Computed values

r²SCAN predicts that MnNi5Zn6 (space group Immm) has a polycrystalline longitudinal sound velocity of 5.214 km/s, a polycrystalline shear wave velocity of 2.647 km/s and a ΘD (elastic) of 386.2 K.

SevenNet-0 (machine-learned potential) predicts that AuCuSi (space group F-43m) has a polycrystalline longitudinal sound velocity of 3.451 km/s, a polycrystalline shear wave velocity of 1.029 km/s and a ΘD (elastic) of 138.5 K.

r²SCAN predicts that intermetallic Pt2Ni2CuRu3 (space group I4mm) has a polycrystalline longitudinal sound velocity of 5.445 km/s, a polycrystalline shear wave velocity of 2.861 km/s and a ΘD (elastic) of 404.8 K.

PBEsol predicts that ordered Ba0.5Sr0.25Ca0.25Se0.5S0.5 (space group P2/m) has a polycrystalline longitudinal sound velocity of 4.382 km/s, a polycrystalline shear wave velocity of 2.521 km/s and a ΘD (elastic) of 269.4 K.

PBEsol predicts that intermetallic RuCo4Ni (space group Amm2) has a polycrystalline longitudinal sound velocity of 6.446 km/s, a polycrystalline shear wave velocity of 3.519 km/s and a ΘD (elastic) of 527.1 K.

PBEsol predicts that intermetallic Ti3NbAl6Pt6 (space group Pmm2) has a polycrystalline longitudinal sound velocity of 5.079 km/s, a polycrystalline shear wave velocity of 2.706 km/s and a ΘD (elastic) of 363.7 K.

Experimentally, CeO2 (Fm-3m) has a longitudinal speed of sound of 6.357 km/s (cubic fluorite, ceramic, ultrasonic time of flight in Paris-Edinburgh press), a transverse speed of sound of 3.39 km/s (cubic fluorite, ceramic, ultrasonic time of flight in Paris-Edinburgh press) and a Debye temperature of 455 K (polycrystal, calorimetric, T^3 term of the heat capacity below 10 K). PBEsol predicts that ceria (CeO2) (space group Fm-3m) has a polycrystalline longitudinal sound velocity of 6.426 km/s, a polycrystalline shear wave velocity of 3.329 km/s and a ΘD (elastic) of 470.6 K.

PBEsol predicts that ordered Cs1.5K0.5AgSb0.5As0.5 (space group Pm) has a polycrystalline longitudinal sound velocity of 2.338 km/s, a polycrystalline shear wave velocity of 1.193 km/s and a ΘD (elastic) of 120.4 K.